First-principles data

1. cupric selenide (No. 129), biaxial ε∥ = +1.6%, (001) plane: PBE+D3(BJ) unit-cell parameter a 3.768 Å, c-axis lattice parameter 5.164 Å, ρ 6.454 g/cm³, mean NN distance 2.427 Å, shortest Cu nearest-neighbour distance 2.427 Å, longest center-to-vertex distance in the Cu coordination polyhedron 2.665 Å [measured: unstrained CuSe (P63/mmc): density 5.99 g/cm³ (298 K)]
2. Bi5SbSe4Te5 (Cm): LDA (remark: doubtful: it includes the strain energy of another functional's geometry) formation energy from the elements -0.24 eV/atom
3. TaAsO (No. 14): AM05 volume per atom 15.2 Å^3/atom
4. ordered Hf0.4Zr0.4Ti0.2N (No. 166), under biaxial strain of +1% in the (0001) plane, other dimensions fixed: PBEsol mean NN distance 2.234 Å, shortest N nearest-neighbour distance 2.199 Å, longest center-to-vertex distance in the N coordination polyhedron 2.309 Å
5. Fe2IrPd (No. 123), biaxial ε∥ = -0.8%, (001) plane: r²SCAN magnetic moment per atom 0.00 μB per atom
6. ilmenite-type zinc tin trioxide, biaxial ε∥ = +0.5%, (10-10) plane: PBEsol volume per atom 11.5 Å^3/atom
7. TaRu2Ag (Fm-3m): rSCAN average DOS within approximately ±0.2 eV of the Fermi level 1.363 states/eV per atom, mean Fermi velocity ⟨vF⟩ 2.861 10⁵ m/s
8. MgPbBi2 (P4/mmm), -1.2% biaxial strain in the (001) plane: PBEsol average DOS within approximately ±0.2 eV of the Fermi level 0.509 states/eV per atom, mean Fermi velocity ⟨vF⟩ 9.542 10⁵ m/s, mean in-plane stress (negative in compression) -0.752 GPa
9. perovskite BaZrS3 (Pnma): r²SCAN unit-cell parameter a 8.798 Å, b-axis lattice constant 3.900 Å, c-axis lattice parameter 14.44 Å, ρ 4.352 g/cm³, mean NN distance 2.658 Å, shortest Ba nearest-neighbour distance 3.191 Å [measured: a = 7.061, b = 9.977, c = 7.014 Å (powder XRD, on the paper's own axes)]
10. ScBi2FeO6 (No. 146), biaxial ε∥ = +1%, (0001) plane: PBEsol hole effective mass mh* harmonically averaged over directions 3.164 mₑ, highest spin magnetic moment among all atomic sites 3.938 Bohr magnetons, strain-induced change in total energy 2.108 meV/atom, mean in-plane stress (negative in compression) 2.828 GPa
11. Fe2RhNi (No. 123), uniaxial strain ε = -1.5% along [001]: PBE average DOS within approximately ±0.2 eV of the Fermi level 0.995 states/eV per atom, spin polarization near EF -72.78 %, highest spin magnetic moment among all atomic sites 3.156 Bohr magnetons, strain-induced change in total energy 1.836 meV/atom, applied uniaxial stress (σ > 0 for tension) -3.115 GPa
12. ordered TiS0.5SeTe0.5 (No. 156): LDA calculated bandgap energy 0.00 eV
13. FeCoPd (Pmm2), on the lattice of FeCoNi: PBEsol (remark: doubtful) average DOS within approximately ±0.2 eV of the Fermi level 0.735 states/eV per atom, spin polarization near EF -52.08 %
14. ordered AuCl0.5Br0.5 (No. 156): r²SCAN (remark: doubtful: the gap is so narrow that the bands may be inverted) average electron effective mass 0.13 mₑ
15. ordered Ba0.5Sr0.5TiO3 (No. 123): HSE06 calculated minimum direct band gap 3.448 eV [measured: Ba0.5Sr0.5TiO3 (alloy, Pm-3m): smallest direct gap 3.96 eV (film, optical transmittance)]
16. wurtzite tin monocarbide (No. 186): PBE ρ 6.611 g/cm³, mean NN distance 2.199 Å, unit-cell parameter a 3.591 Å, c-axis lattice parameter 5.880 Å, avg. NN distance at the Sn site (4 neighbors) 2.201 Å
17. ZnGeI6, sheet: PBE calculated bandgap energy 0.42 eV
18. ordered Ta0.5Nb0.5PO5 (No. 6): PBEsol formation energy from the elements -2.23 eV/atom
19. Pt3PdGe2Si2 (Pm), +0.75% biaxial strain in the (010) plane: revPBE average DOS within approximately ±0.2 eV of the Fermi level 0.268 states/eV per atom
20. RuCoNi2Al5 (No. 25): PBEsol average DOS within approximately ±0.2 eV of the Fermi level 0.769 states/eV per atom, spin polarization near EF -15.32 %, highest spin magnetic moment among all atomic sites 0.982 Bohr magnetons
21. TaMn6Al3As3 (No. 187), biaxial ε∥ = -2.4%, (0001) plane: MACE-MPA-0 (machine-learned potential) volume per atom 13.5 Å^3/atom
22. GeSi13 (No. 8), biaxial ε∥ = -4.5%, (001) plane: PBEsol strain-induced change in total energy 50.29 meV/atom, mean in-plane stress (negative in compression) -8.943 GPa
23. TaVN2 (P-6), +0.75% uniaxial strain along [1-100]: PET-OMAD-S (machine-learned potential) volume per atom 10.2 Å^3/atom
24. B13Ge2 (No. 166): RPBE volume per atom 9.5 Å^3/atom
25. GeTaCSn (No. 160): LDA average DOS within approximately ±0.2 eV of the Fermi level 0.405 states/eV per atom, mean Fermi velocity ⟨vF⟩ 6.999 10⁵ m/s
26. ordered Hf0.75Zr0.25N (No. 12), under biaxial strain of -3% in the (010) plane, other dimensions fixed: PBE mean NN distance 2.200 Å, shortest N nearest-neighbour distance 2.190 Å, longest center-to-vertex distance in the N coordination polyhedron 2.273 Å
27. CrWN2 (No. 156), ordering with P3m1 symmetry, 6% of pairs unlike: MACE-MPA-0 (machine-learned potential) formation energy from the elements -0.35 eV/atom
28. cubic VFeSb: r²SCAN volume per atom 15.9 Å^3/atom
29. MgZrIr6Si4 (No. 191): PET-OMat-S (machine-learned potential) (remark: without LO-TO splitting) highest phonon wavenumber at q = 0 (without LO–TO splitting) 506 cm-1
30. Pb4Sn2P2O13 (No. 44): SevenNet-l3i5 (machine-learned potential) (remark: without LO-TO splitting) highest phonon wavenumber at q = 0 (without LO–TO splitting) 738 cm-1
31. CuGaCd (Pmmm): WC average DOS within approximately ±0.2 eV of the Fermi level 0.308 states/eV per atom, mean Fermi velocity ⟨vF⟩ 10.73 10⁵ m/s
32. L10 AuCu (No. 123): r²SCAN (remark: doubtful) mean Fermi velocity ⟨vF⟩ 9.913 10⁵ m/s